DFT results

Q: What does WC give for TaSbO5 [P1] (P1 ordering, 67% unlike pairs) (remark: doubtful: it includes the strain energy of another functional's geometry)?
A: The energy per atom referenced to the Pm atomic arrangement is -21.85 meV per atom.

Q: What does PBEsol give for WCoNi2 [F-43m]?
A: The enthalpy of formation is 0.1 eV atom⁻¹.

Experimentally, CsSnBrCl2 (alloy, Pm-3m) has a band gap of 2.42 eV (diffuse reflectance).
Task: estimate the PBE result for CsSnBrCl2 [P4/mmm].
Answer: calculated bandgap energy 0.7 eV

Measurements on unstrained LaIr2 (Fd-3m) find a volume of 18.92 Å³/atom (diffraction).
Task: estimate the PBE result for LaIr2 [Fd-3m] (biaxially strained by -1.5% in the (001) plane).
Answer: atomic volume 19 Å^3/atom

Q: What does revPBE give for TaNbV2O10 [Pm] (uniaxial [010] strain of +1%)?
A: The direction-averaged hole mass m_h (harmonic mean) is 2.489 mₑ.

In experiments on unstrained ZnSe (F-43m), the hole mass is 0.6 m_e (density-of-states).
Task: estimate the PBEsol result for 6H-ZnSe [P63mc] (+3% uniaxial strain along [1-100], other dimensions held).
Answer: direction-averaged hole mass m_h (harmonic mean) 0.220 mₑ, E_strained − E_unstrained 5.761 meV per atom and uniaxial normal stress (compression negative) 3.051 GPa

Task: estimate the PBEsol result for W5Ge4Si6 [Cm] (biaxially strained by +1% in the (001) plane).
Answer: unit cell dimension a 12.70 Å, unit-cell parameter b 3.278 Å, lattice parameter c 10.23 Å, ρ 10.75 g/cm^3, average nearest-neighbour interatomic distance 2.614 Å and min. Ge–1NN distance 2.610 Å

Q: What does PBE give for NaLiClBr [R3m] (uniaxial [0001] strain of -2.25%) (remark: doubtful)?
A: The direction-averaged hole mass m_h (harmonic mean) is 1.070 mₑ.